| Compound | Symmetry | Case | experiment | Method | Remark | Work function Φ [eV] |
|---|---|---|---|---|---|---|
| AsPTe3 | - | neutral Te-on-P antisite in a sheet, 30-atom cell | - | DFT-LDA | - | 3.97 |
| ZrTiSi2 | Pmc21 | (010) surface, 10.2 Å film | - | DFT-LDA | - | 3.98 |
| Ir1 Ni1 Si2(100) surface | Pmn2₁, no. 31 | 5.2 Å slab | - | GGA-PBE | - | 4.80 |
| La1 Li4 Rb1(11-20) surface | P6/mmm, no. 191 | 7.8 Å slab | - | GGA-PBEsol | - | 2.71 |
| Ag2 Ga1 Li1(110) surface | Fm-3m, no. 225 | 6.8 Å slab | - | GGA-PBEsol | - | 4.25 |
| Ir1 Pt1 Si2(010) surface | P2₁/m, no. 11 | 7.1 Å slab | - | GGA-PBEsol | - | 4.93 |
| β-WB | Cmcm | (001) surface, 10.9 Å film | - | GGA-PBE | - | 4.53 |
| Mg1 Sn1 Te4 Ti1 | R3m, no. 160 | ultrathin sheet, 1-layer | - | DFT-LDA | doubtful | 5.05 |
| Nb1 Se2 | P6₃/mmc, no. 194 | ultrathin sheet, 4-layer | Nb1 Se2 (P63/mmc): work function = 5.9 eV | PBE+D3(BJ) | - | 5.56 |
| ZnSnSb2 | R3m | (11-20) surface, 6.7 Å film | - | DFT-LDA | - | 4.91 |
| Nb1 O4 Ti1(100) surface | I-4m2, no. 119 | 7.8 Å slab | - | GGA-PBE | - | 3.79 |
| NiFe | R-3m | (11-20) surface, 4.9 Å film | - | GGA-PBEsol | - | 4.39 |
| Cu5 Zn1(10-10) surface | P-3m1, no. 164 | 6.6 Å slab | - | BLYP | - | 4.07 |
| BaNiS2 | P4/nmm | (100) surface, 6.5 Å film | - | GGA-PBEsol | - | 3.97 |
| ZrSnSe2Te2 | P2/m | sheet, 1 layer | - | PBE+D3(BJ) | - | 5.37 |
| zinc-blende TaC(110) surface | - | 10.2 Å slab | TaC (Fm-3m): work function = 3.8 eV | DFT-LDA | - | 4.33 |
| Ta2NbN3 | P-62c | (10-10) surface, 9.1 Å film | - | GGA-PBE | - | 4.54 |
| ThNi2P2 | P4/nmm | (100) surface, 8.1 Å film | - | GGA-PBEsol | - | 4.03 |
| C1b MnPtSb(110) surface | - | 10.9 Å slab | - | GGA-PBE | - | 4.53 |
| CaF2-type PtAl₂(311) surface | - | 10.7 Å slab | - | GGA-PBE | - | 4.36 |
| Heusler VMn₂Al(110) surface | - | 8.1 Å slab | - | GGA-PBEsol | doubtful | 4.86 |
| C2 Mo1 Si1(11-20) surface | R3m, no. 160 | 4.7 Å slab | - | GGA-PBE | - | 4.65 |
| Bi1 In2 Sb1 | P4mm, no. 99 | ultrathin sheet, 4-layer | - | rVV10 | doubtful | 4.38 |
| MgIn | - | (110) film, about 9 Å thick ({100} on the underlying cubic axes), with Al for the outermost In | - | GGA-PBEsol | - | 3.97 |